Crystal & Space group & System & Method & Remark & Result & experimental value \\
\hline
BiSeBr & P2₁/m, no. 11 & +2.25% shear strain between [010] and [100] & B3LYP & - & calculated bandgap energy 2.3 eV & unstrained BiSeBr (Pnma): band gap 1.5 eV (experimental value quoted from Springer Materials) \\
InAlP₂ & P3m1, no. 156 & -2.25% uniaxial strain along [0001] & r²SCAN & - & average volume per atom 23 Å³ per atom & - \\
MgPtPdGe & Pmmm, no. 47 & - & MACE-MPA-0 (machine-learned potential) & - & polycrystalline shear modulus in the Voigt-Reuss-Hill approximation 31.25 GPa; polycrystalline Young's modulus (Hill) 85.97 GPa; Poisson's ratio (Voigt–Reuss–Hill average) 0.376; polycrystalline longitudinal sound velocity 3.835 km s⁻¹; transverse acoustic velocity v_T in polycrystalline form 1.712 km s⁻¹; Debye temperature from elastic wave velocities 230.6 K & - \\
Sb₂AlNAs₂ & P3m1, no. 156 & - & r²SCAN+SOC & - & calculated bandgap energy 0.0 eV & - \\
Hf₂Ge & I4/mcm, no. 140 & +1% uniaxial strain along [110] & GGA-PBEsol & without LO-TO splitting & maximum zone-center phonon frequency (no LO-TO splitting) 258 cm^-1 & - \\
AgSbTe₂ & R3̄m, no. 166 & - & GGA-PBEsol & without LO-TO splitting & maximum zone-center phonon frequency (no LO-TO splitting) 145 cm^-1 & - \\
R-Nb₂O₅ & - & +2% uniaxial strain along [010], other dimensions held & GGA-PBEsol & - & strain energy per atom 5.189 meV/atom; longitudinal stress in uniaxial tension (+) or compression (−) 5.919 GPa & - \\
Co₂HfSi₂ & I4/mmm, no. 139 & -1% biaxial strain in the (110) plane & r²SCAN & - & calculated bandgap energy 0.0 eV & - \\